compound  symmetry  system  method  remark  result  experiment
Fe$_3$CoPtNi  P4mm, tetragonal  -  PBEsol  -  density of states within about 0.2 eV of the Fermi level 1.049 states/eV per atom; spin polarisation near the Fermi level -69.21 %; largest spin moment on one atom 2.820 μB  -
FeNiB2  Amm2  -1.5% biaxial strain in the (001) plane  PBE  -  density of states within about 0.2 eV of the Fermi level 0.337 states/eV per atom; mean Fermi velocity 3.851 10⁵ m/s; spin polarisation near the Fermi level 10.41 %; largest spin moment on one atom 1.344 μB; energy relative to the unstrained cell 5.478 meV/atom; mean in-plane stress, positive in tension -7.351 GPa  -
bcc Fe  Im-3m  -  optB88-vdW  -  density of states within about 0.2 eV of the Fermi level 0.991 states/eV per atom; mean Fermi velocity 4.059 10⁵ m/s; spin polarisation near the Fermi level 43.55 %; shear modulus (Hill average) 87.54 GPa; Young's modulus (Hill average) 228.3 GPa; elastic constant C11 283.6 GPa  shear modulus 84 GPa (α, bcc), Young's modulus 211 GPa (ferrite (bcc), 293 K, dynamic technique), C11 226 GPa (α, 298 K)
Ru$_3$Pt  Pm-3m, cubic  in the unit cell of Fe$_3$Pt  LDA (VWN)  -  density of states within about 0.2 eV of the Fermi level 0.840 states/eV per atom; mean Fermi velocity 6.858 10⁵ m/s  -
TiNbO$_4$  P-4m2, tetragonal  under 6 GPa pressure  r2SCAN+rVV10  -  density of states within about 0.2 eV of the Fermi level 0.610 states/eV per atom; spin polarisation near the Fermi level 98.20 %; largest spin moment on one atom 0.520 μB  -
Pt$_2$Ag$_2$AlAs  P4mm, tetragonal  (100) biaxial strain, ε = +1%  PBEsol  -  density of states within about 0.2 eV of the Fermi level 0.546 states/eV per atom; energy relative to the unstrained cell 1.002 meV/atom; mean in-plane stress, positive in tension 1.019 GPa  -
Pt$_2$Ni$_2$GeSi$_3$  Pm, monoclinic  -  PBE  -  density of states within about 0.2 eV of the Fermi level 0.341 states/eV per atom  -
Pb2SbF  P4/mmm  -  PBE  -  density of states within about 0.2 eV of the Fermi level 0.303 states/eV per atom; mean Fermi velocity 5.213 10⁵ m/s  -
HfV  P-6m2  at 10 GPa  PBEsol  -  density of states within about 0.2 eV of the Fermi level 1.428 states/eV per atom; mean Fermi velocity 2.408 10⁵ m/s; spin polarisation near the Fermi level 28.51 %; largest spin moment on one atom 0.754 μB  -
Cu2AuIn  F-43m  -  r2SCAN+D3(BJ)  -  density of states within about 0.2 eV of the Fermi level 0.250 states/eV per atom; mean Fermi velocity 13.51 10⁵ m/s  -
hcp Y  P6$_3$/mmc, hexagonal  +1.5% strain along [11-20], no Poisson relaxation  LDA (VWN)  -  density of states within about 0.2 eV of the Fermi level 2.018 states/eV per atom; mean Fermi velocity 2.557 10⁵ m/s  -
Mn$_6$InGaC$_2$  Fm-3m, cubic  spin-unpolarized  r2SCAN  -  density of states within about 0.2 eV of the Fermi level 1.645 states/eV per atom; energy relative to the ferromagnetic start 746.2 meV per Mn atom  -
FeAl  Pm-3m, cubic  -1% axial strain in the [001] direction  PBE  -  density of states within about 0.2 eV of the Fermi level 1.097 states/eV per atom; mean Fermi velocity 3.061 10⁵ m/s; spin polarisation near the Fermi level -77.91 %; largest spin moment on one atom 0.815 μB; energy relative to the unstrained cell 0.610 meV/atom; uniaxial stress, positive in tension -1.564 GPa  unstrained FeAl (Pm-3m): ordered moment 0 μB (for Fe)
Cu  Fm-3m  -  r2SCAN+rVV10  -  density of states within about 0.2 eV of the Fermi level 0.282 states/eV per atom; mean Fermi velocity 11.53 10⁵ m/s; shear modulus (Hill average) 60.18 GPa; Young's modulus (Hill average) 161.8 GPa; elastic constant C11 212.4 GPa; elastic constant C12 154.3 GPa  shear modulus 46 GPa (298 K, annealed), Young's modulus 120 GPa (fcc), C11 168.4 GPa (single crystal, 300 K), C12 122.1 GPa (fcc)
Si$_5$C$_3$Ge$_2$  R3m, rhombohedral  under 10 GPa pressure  PBEsol  doubtful: the k-mesh, or the interpolation on it, may be too coarse  density of states within about 0.2 eV of the Fermi level 0.197 states/eV per atom  -
BaCd$_4$La  F-43m, cubic  +1.5% axial strain in the [001] direction  PBEsol  -  density of states within about 0.2 eV of the Fermi level 0.689 states/eV per atom; energy relative to the unstrained cell 0.921 meV/atom; uniaxial stress, positive in tension 0.886 GPa  -